ilmenite-type MnNiO₃ (R3̄), ε_biax = -0.8% in the (112̄0) plane; PBEsol (remark: doubtful); hole effective mass (harmonic mean over directions): 1.410 mₑ
As₂NiO₄ (P4₂/mbc); PBE; total magnetic moment per atom: 0.29 Bohr magnetons per atom
NiSnTe₂ (R3̄m); PBEsol; calculated density: 7.740 g/cc; nearest-neighbor distance averaged over all atoms: 2.752 angstrom; unit-cell edge length a: 3.926 angstrom; unit cell dimension c: 20.86 angstrom; average Sn-site bond length (6 nearest neighbors): 3.119 angstrom
HfZr3O8 (C2/m), at 16 GPa; r²SCAN; effective mass of electrons: 0.82 mₑ
AsMgNa (P4/nmm), at 2 GPa; PET-OMAD-S (machine-learned potential); volume per atom: 21.6 Å³/atom [measured: AsMgNa (P4/nmm) at ambient pressure: volume 23.18 Å³/atom (diffraction)]
hedenbergite (CaFeO₆Si₂), ferromagnetic; AM05; highest spin moment of any atom: 3.585 μ_B
Se₄Te₂Ti₃, two-dimensional crystal; rev-vdW-DF2; ΔH_f: -0.98 eV/atom
cubic perovskite lanthanum titanium trioxide; r²SCAN; ΔH_f: -3.48 eV/atom
CdNiTe2 (R-3m); PET-OMat-S (machine-learned potential) (remark: without LO-TO splitting); top zone-centre optical mode: 181 1/cm
BaCaO₆Ti₂ (Pmm2); PBE; computed minimum vertical band gap: 2.338 eV
TaMo2N3 (P-3m1); PBEsol; calculated density: 11.39 g/cc; nearest-neighbor distance averaged over all atoms: 2.174 angstrom; unit-cell edge length a: 2.857 angstrom; unit cell dimension c: 17.11 angstrom
Be₃HgO₄ (I4̄2m); r²SCAN+rVV10 (remark: doubtful); hole effective mass (harmonic mean over directions): 1.883 mₑ
MoSSe, sheet, +2% biaxial strain in its plane; PET-OMAD-S (machine-learned potential); strain energy per atom: 10.77 meV per atom; mean in-plane stress (σ_xx + σ_yy)/2 (negative in compression): 2.831 N/m
nickel monosilicide (NiSi) (Pmmn), ε_biax = -0.75% in the (001) plane; PET-OMat-S (machine-learned potential); volume per atom: 11.4 Å³/atom [measured: unstrained NiSi (Pnma): volume 12.10 Å³/atom (diffraction)]
CuSe2 (Pa-3); MACE-MPA-0 (machine-learned potential); volume per atom: 19.7 Å³/atom [measured: CuSe2 (Pnnm): volume 19.43 Å³/atom (diffraction)]
AlGaIn₂S₆ (R3); PBEsol; calculated density: 4.383 g/cc; nearest-neighbor distance averaged over all atoms: 2.431 angstrom; unit-cell edge length a: 6.306 angstrom; unit cell dimension c: 17.12 angstrom; average S-site bond length (4 nearest neighbors): 2.533 angstrom